Mg6SiO8 (space group Fm-3m)
functional: r2SCAN
lattice constant a: 8.307 Å

ordered InP₀.₇₅As₀.₂₅ (space group Pm)
functional: r2SCAN
lattice constant a: 7.279 Å
lattice constant b: 4.205 Å
lattice constant c: 13.80 Å

chalcopyrite silver indium telluride
functional: r2SCAN
remark: doubtful: the k-mesh, or the interpolation on it, may be too coarse
lattice constant a: 6.554 Å
lattice constant c: 12.72 Å
observed: a = 6.42, c = 12.59 Å (chalcopyrite, 298 K)

Zr₂TiCN₂ (space group P3m1), substitutional Ta on the Zr site (TaZr) (next to 3 C and 3 N), 1 in 8
functional: r2SCAN
lattice constant a: 3.195 Å
lattice constant c: 7.740 Å
mean distance from the doped site to its 6 nearest neighbours: 2.251 Å
change in volume per atom: -1.267 %

wurtzite CdTe (space group P63mc), Sn substituting for Cd, 1 in 18
functional: r2SCAN
lattice constant a: 4.648 Å
lattice constant c: 7.660 Å
mean distance from the doped site to its 4 nearest neighbours: 3.064 Å
change in volume per atom: 1.571 %

RbAu₃Si (space group R3), substitutional As on the Si site (AsSi), 1 in 7
functional: r2SCAN
lattice constant a: 6.805 Å
lattice constant c: 8.819 Å
mean distance from the doped site to its 6 nearest neighbours: 2.633 Å
change in volume per atom: 0.596 %

Nb₃Sb₂Te₅ (space group I4̄3m), substitutional S on the Te site (STe) (4-fold site), 1 in 20
functional: r2SCAN
lattice constant a: 9.860 Å
mean distance from the doped site to its 4 nearest neighbours: 2.823 Å
change in volume per atom: -1.043 %

Pt8Au (space group I4/mmm), Ga substituting for Pt (next to 1 Au and 11 Pt), 1 in 24
functional: r2SCAN
lattice constant a: 8.378 Å
lattice constant c: 3.968 Å
mean distance from the doped site to its 12 nearest neighbours: 2.762 Å
change in volume per atom: -0.299 %

hexagonal gadolinium trihydride (space group P3̄c1)
functional: PBEsol
lattice constant a: 6.352 Å
lattice constant c: 6.571 Å
observed: a = 3.73 Å (hexagonal, metal-sublattice pseudo-cell, H/M 2.9-3.0, X-ray diffraction)

LaTaO₄ (lanthanum tantalate) (space group Cmc2₁), substitutional Sc on the Ta site (ScTa), 1 in 4
functional: HSE06
lattice constant a: 3.931 Å
lattice constant b: 14.51 Å
lattice constant c: 5.775 Å
mean distance from the doped site to its 6 nearest neighbours: 2.100 Å
change in volume per atom: 0.206 %

Nb₂O₅ (niobium(V) oxide) (space group C2/m)
functional: HSE06
lattice constant a: 8.469 Å
lattice constant b: 6.660 Å

Sr₂Cu₂ZnO₂Se₂ (space group I4/mmm), substitutional As on the Se site (AsSe), 25% As
functional: r2SCAN
lattice constant a: 4.049 Å
lattice constant c: 18.51 Å
mean distance from the doped site to its 4 nearest neighbours: 2.410 Å
change in volume per atom: 0.281 %

ScFe4P2 (space group P42/mnm)
functional: r2SCAN
lattice constant a: 7.207 Å
lattice constant c: 3.523 Å
observed: a = 6.962 Å (X-ray diffraction)

Rh₃NiGa₂ (space group P4/mmm), substitutional Sn on the Ga site (SnGa), 1 in 8
functional: PBEsol
lattice constant a: 3.022 Å
lattice constant c: 8.712 Å
mean distance from the doped site to its 14 nearest neighbours: 2.805 Å
change in volume per atom: 2.006 %

Sc2As (space group P4/nmm)
functional: r2SCAN
lattice constant a: 3.988 Å
lattice constant c: 7.473 Å
density: 4.607 g/cm³
mean distance to the nearest neighbour: 2.777 Å
shortest distance between two atoms: 2.756 Å

K₂Ag₂GeSe₄ (space group Fddd)
functional: r2SCAN
lattice constant a: 6.639 Å
lattice constant b: 13.88 Å
lattice constant c: 21.88 Å
observed: a = 6.613, b = 13.776, c = 21.822 Å (on the paper's own axes)

Zn₈In₈PO₁₉ (space group R3m)
functional: r2SCAN
lattice constant a: 6.912 Å
lattice constant c: 34.76 Å

Mg₃NiO₄ (space group Cmmm)
functional: HSE06
lattice constant a: 5.920 Å
lattice constant b: 8.380 Å
lattice constant c: 2.970 Å
density: 4.409 g/cm³
mean distance to the nearest neighbour: 2.090 Å
mean distance from Mg to its 6 nearest neighbours: 2.093 Å

Pd₉CuSn₂ (space group P4/mmm), substitutional Ni on the Pd site (NiPd) (site 1 of 4), 1 in 18
functional: r2SCAN
lattice constant a: 4.004 Å
lattice constant c: 11.42 Å
mean distance from the doped site to its 12 nearest neighbours: 2.694 Å
change in volume per atom: -1.037 %

K2TeI4 (space group I4/mmm)
functional: r2SCAN
lattice constant a: 8.346 Å
lattice constant c: 9.065 Å

InAl₂NP₂ (space group I4̄m2)
functional: HSE06
lattice constant a: 3.736 Å
lattice constant c: 15.25 Å
density: 3.820 g/cm³
mean distance to the nearest neighbour: 2.204 Å
shortest distance between two atoms: 2.033 Å

GaAl5P4As2 (space group P3m1), Zn substituting for Al (site 1 of 5), 20% Zn
functional: r2SCAN
lattice constant a: 3.887 Å
lattice constant c: 19.41 Å
mean distance from the doped site to its 4 nearest neighbours: 2.437 Å
change in volume per atom: -0.533 %

Hf₆FeNi (space group I4/mmm)
functional: r2SCAN
lattice constant a: 4.493 Å
lattice constant c: 14.85 Å
density: 13.13 g/cm³
mean distance to the nearest neighbour: 2.828 Å
shortest distance between two atoms: 2.736 Å

Al₈Si (space group I4/mmm)
functional: r2SCAN
lattice constant a: 8.445 Å
lattice constant c: 3.949 Å

ordered GaAs₀.₈₇₅Sb₀.₁₂₅ (space group Pm), substitutional Fe on the Ga site (FeGa) (site 3 of 8), 1 in 16
functional: r2SCAN
lattice constant a: 9.640 Å
lattice constant b: 4.040 Å
lattice constant c: 9.638 Å
mean distance from the doped site to its 4 nearest neighbours: 2.436 Å
change in volume per atom: -0.106 %

LaIrO₅ (space group C2/c), substitutional N on the O site (NO) (site 1 of 3), 10% N
functional: r2SCAN
lattice constant a: 9.250 Å
lattice constant b: 6.670 Å
lattice constant c: 7.522 Å
mean distance from the doped site to its 2 nearest neighbours: 1.814 Å
change in volume per atom: -0.271 %

HfMn (space group Fd3̄m)
functional: r2SCAN
remark: doubtful: the cells may be in different spin or electronic states, so their differences needn't come from the stated change
lattice constant a: 11.52 Å
observed: a = 11.812 Å (Ti2Ni type)

CdAl₄Sb₄Se (space group Cm)
functional: PBEsol
lattice constant a: 7.529 Å
lattice constant b: 4.366 Å
lattice constant c: 17.87 Å
density: 4.490 g/cm³
mean distance to the nearest neighbour: 2.617 Å
mean distance from Sb to its 4 nearest neighbours: 2.672 Å

AgCd2InS4 (space group Cm), Sb substituting for Cd (site 2 of 2), 1 in 8
functional: r2SCAN
lattice constant a: 14.99 Å
lattice constant b: 4.110 Å
lattice constant c: 7.186 Å
mean distance from the doped site to its 4 nearest neighbours: 2.680 Å
change in volume per atom: 0.290 %

Cs2SnCl3Br (space group I4mm)
functional: r2SCAN
lattice constant a: 5.553 Å
lattice constant c: 17.78 Å

In₂S₃ (indium(III) sulfide), 2D form
functional: PBEsol
lattice constant a: 7.833 Å
lattice constant b: 12.74 Å
height between the outermost atoms: 7.084 Å

Al₂SSe₂ (space group I4₁md), substitutional As on the S site (AsS), 1 in 6
functional: HSE06
lattice constant a: 7.006 Å
lattice constant c: 11.23 Å
mean distance from the doped site to its 2 nearest neighbours: 2.429 Å
change in volume per atom: 0.279 %